Simulation summary

Within HSE06@PBE, gallium aluminum oxide (GaAlO<sub>3</sub>) in R3c is found to have a calculated electronic band gap of 5.69 eV. Measurements on GaAlO3 (alloy, R-3c) find a band gap of 6.45 eV (film, XPS energy-loss onset).